Computed values

According to r2SCAN meta-GGA, orthorhombic PtAu5 in Cmmm, No. 65 (-1.2% (100) biaxial strain) has a V/N of 17 Å3/atom.
At the DFT-LDA level, L12 Pt3In (-0.8% (111) biaxial strain) shows a V/N of 15 Å3/atom. When unstrained Pt3In (Pm-3m) is measured, the volume is 15.86 Å³/atom (diffraction).
According to r²SCAN+SOC, tetragonal Ag2ZnTiS4 in I-4, No. 82 has a V/N of 22 Å3/atom.
According to r²SCAN+rVV10, BeAg2GeSe4 in I-4 has a V/N of 23 Å3/atom.
According to DFT-LDA, orthorhombic ordered CsSnBr1.5ClI0.5 in Amm2, No. 38 has a V/N of 37 Å3/atom.
At the r2SCAN meta-GGA level, tetragonal B2AsP in P-4m2, No. 115 (superlattice with a 2 + 2 repeat) shows a V/N of 13 Å3/atom.
According to HSE06 hybrid DFT, orthorhombic ordered Cs0.5Rb1.5Te0.25Se0.75 in Fmm2, No. 42 has a V/N of 48 Å3/atom.
According to HSEsol, tetragonal TaTiRh4Al6 in I4/mmm, No. 139 has a V/N of 14 Å3/atom.
At the SG4 level, Zr2ZnAgIn2 in P-6m2 shows a V/N of 20 Å3/atom.
At the DFT (PBEsol) level, tetragonal Nb2PtPd in I4/mmm, No. 139 shows a V/N of 16 Å3/atom.
According to HSE06 hybrid DFT, kesterite Cu2ZnGeS4 has a V/N of 19 Å3/atom.
According to DFT (PBEsol), orthorhombic AcZn2PAs2N2 in Fmm2, No. 42 has a V/N of 17 Å3/atom.
At the r²SCAN-L level, tetragonal NaAg3Cl3Br in P4/mmm, No. 123 shows a V/N of 22 Å3/atom.
According to optB86b-vdW, cubic NbRh2Cu in Fm-3m, No. 225 has a V/N of 14 Å3/atom.
According to DFT (PBEsol), monoclinic GaAlTe2Se in Cm, No. 8 has a V/N of 29 Å3/atom.
According to PBEsol+SOC, MgPo in F-43m has a V/N of 37 Å3/atom.
At the r²SCAN-L level, orthorhombic NbAl in Pnma, No. 62 shows a V/N of 17 Å3/atom.
According to SevenNet-0 (machine-learned potential), InGa2AlAs4 in I-42m has a V/N of 25 Å3/atom.
According to r2SCAN meta-GGA, Nb in Fddd has a V/N of 18 Å3/atom. In experiments on Nb (Im-3m), the volume is 18.07 Å³/atom (diffraction).
According to r2SCAN meta-GGA, rhombohedral Pb3Hg2S3Te2 in R3m, No. 160 has a V/N of 27 Å3/atom.
At the DFT-LDA level, orthorhombic SnSi5 in Imm2, No. 44 (uniaxially strained by -1.5% along [001]) shows a V/N of 22 Å3/atom.
At the r2SCAN meta-GGA level, MoNiCu2 in P4mm shows a V/N of 12 Å3/atom.
According to PET-OMAD-S (machine-learned potential), tetragonal MgBePb2As4 in I-4, No. 82 has a V/N of 26 Å3/atom.
At the MACE-MPA-0 (machine-learned potential) level, HfPd2 in I4/mmm shows a V/N of 17 Å3/atom.